Computed values

Cu3PAs (space group Pmm2); GGA-PBE; bulk modulus K 84 GPa
PdAuSn8 (space group C222); PET-OMAD-S (machine-learned potential); bulk modulus K 61 GPa
Fe (elemental iron) (space group Fm-3m); GGA-PBE (remark: doubtful); bulk modulus K 287 GPa; vs experiment: Fe (bcc, Im-3m): bulk modulus = 173 GPa
NbP (niobium monophosphide) (space group I4_1md); r²SCAN; bulk modulus K 196 GPa; vs experiment: bulk modulus = 207 GPa (synchrotron XRD in a diamond anvil cell)